DFT results

[EAM (force field)] FeCoPt2 intermetallic (Pmmm) (remark: without LO-TO splitting): highest zone-center phonon = 240 cm-1
[SevenNet-0 (machine-learned potential)] indium scandium aluminum oxide In2ScAlO4 (P-3m1) (remark: without LO-TO splitting): highest zone-center phonon = 569 cm-1
[PET-OMat-S (machine-learned potential)] Co6PtNi intermetallic (P-6m2) (remark: without LO-TO splitting): highest zone-center phonon = 269 cm-1
[PBE] InGaSb2 (P3m1), -1% biaxial strain in the (0001) plane (remark: without LO-TO splitting): highest zone-center phonon = 195 cm-1
[GFN1-xTB (tight binding)] ordered Si0.5Ge0.5 (P-6m2), +0.8% biaxial strain parallel to (10-10) (remark: without LO-TO splitting): highest zone-center phonon = 429 cm-1 [expt.: Si0.5Ge0.5 (diamond-type random alloy, Fd-3m): highest zone-centre phonon 490 cm⁻¹ (film, 300 K, Raman scattering)]
[PET-OMat-S+D3(BJ) (machine-learned potential)] Ru4Ge3Si (R3) (remark: without LO-TO splitting): highest zone-center phonon = 409 cm-1
[vdW-DF-cx] ordered Hf0.5Ti0.5O2 (I-4m2) (remark: without LO-TO splitting): highest zone-center phonon = 686 cm-1
[PBE] B2 YRh (Pm-3m), at 2 GPa (remark: without LO-TO splitting): highest zone-center phonon = 144 cm-1
[r2SCAN] AuLiB2C2 (P-3m1) (remark: without LO-TO splitting): highest zone-center phonon = 786 cm-1
[SevenNet-l3i5 (machine-learned potential)] zinc indium tin oxide ZnIn2SnO6 (R-3) (remark: without LO-TO splitting): highest zone-center phonon = 612 cm-1
[PBEsol] NbSiC2 (P63mc) (remark: without LO-TO splitting): highest zone-center phonon = 705 cm-1
[LDA] SbNbO4 (Cmmm), at 12 gigapascals (remark: without LO-TO splitting): highest zone-center phonon = 671 cm-1
[LDA] Ga2TeSe (P63mc) (remark: without LO-TO splitting): highest zone-center phonon = 296 cm-1
[MS2] cesium chloride (Pm-3m), -1.5% biaxial strain parallel to (110) (remark: without LO-TO splitting): highest zone-center phonon = 105 cm-1 [expt.: CsCl (Pm-3m): highest zone-centre phonon 101 cm⁻¹ (film, far-infrared transmission)]
[PBE] FeCo3 intermetallic (Pm-3m) (remark: without LO-TO splitting): highest zone-center phonon = 290 cm-1
[MACE-MPA-0 (machine-learned potential)] ordered ZrS1.25Se0.75 (Cm) (remark: without LO-TO splitting): highest zone-center phonon = 298 cm-1
[PET-OMat-S (machine-learned potential)] ordered In0.5Ga0.5As (P3m1), -1.5% (0001) biaxial strain, out-of-plane dimension fixed (remark: without LO-TO splitting): highest zone-center phonon = 239 cm-1
[PBEsol] ordered AlAs0.5Sb0.5 (P-4m2), uniaxial [110] strain of -2% (remark: without LO-TO splitting): highest zone-center phonon = 360 cm-1
[SevenNet-l3i5 (machine-learned potential)] NbMn2Al intermetallic (Fm-3m), lattice parameters set to VMn2Al values (remark: without LO-TO splitting): highest zone-center phonon = 400 cm-1
[SevenNet-0 (machine-learned potential)] CuNa2Ge2O6 (P21/c) (remark: without LO-TO splitting): highest zone-center phonon = 762 cm-1
[LDA] L12 Pt3Ti (remark: without LO-TO splitting): highest zone-center phonon = 182 cm-1
[PET-OMat-S (machine-learned potential)] AlB2-type tantalum diboride, -0.75% biaxial strain parallel to (0001) (remark: without LO-TO splitting): highest zone-center phonon = 801 cm-1
[SevenNet-0 (machine-learned potential)] lithium niobium osmium oxide Li2NbOsO6 (R3) (remark: without LO-TO splitting): highest zone-center phonon = 751 cm-1
[PET-OMat-S (machine-learned potential)] TaTiSiGe (Pmmm) (remark: without LO-TO splitting): highest zone-center phonon = 354 cm-1
[PBEsol] In2Cu2S3Se (C2), uniaxial strain ∥ [010]: +1%, transverse dimensions constant (remark: without LO-TO splitting): highest zone-center phonon = 306 cm-1
[PBEsol] CuHgSTe (P3m1) (remark: without LO-TO splitting): highest zone-center phonon = 309 cm-1
[SevenNet-0 (machine-learned potential)] Sr2BiNbO6 (Amm2) (remark: without LO-TO splitting): highest zone-center phonon = 800 cm-1
[PBEsol] lanthanum lutetium fluoride LaLuF6 (P2/m) (remark: without LO-TO splitting): highest zone-center phonon = 449 cm-1
[PET-OMat-S (machine-learned potential)] ordered Sn1.5Si1.5P4 (P-6) (remark: without LO-TO splitting): highest zone-center phonon = 473 cm-1
[PBE+rVV10L] silver bromide (Fm-3m) (remark: without LO-TO splitting): highest zone-center phonon = 82 cm-1 [expt.: highest zone-centre phonon 79 cm⁻¹ (290 K, far-infrared reflection)]
[PBEsol] sodium tantalate (R-3) (remark: without LO-TO splitting): highest zone-center phonon = 780 cm-1
[PBE] TaP (P-6m2) (remark: without LO-TO splitting): highest zone-center phonon = 359 cm-1 [expt.: TaP (I41md): highest zone-centre phonon 411 cm⁻¹ (single crystal, Raman at room temperature)]